Simulation summary

vdW-DF3-opt2 gives a neutral Ir vacancy (site 1 of 3) in La2Ir5B4 in Fmmm (33-atom cell, from the pure elements) (remark: doubtful: it includes the strain energy of another functional's geometry) a defect formation energy of 3.6 eV.
r²SCAN gives Mo2GaC MAX phase a lattice constant a of 3.058 Å and a lattice constant c of 13.08 Å. In the lab, Mo2GaC (P63/mmc) shows a = 3.01, c = 13.18 Å (powder).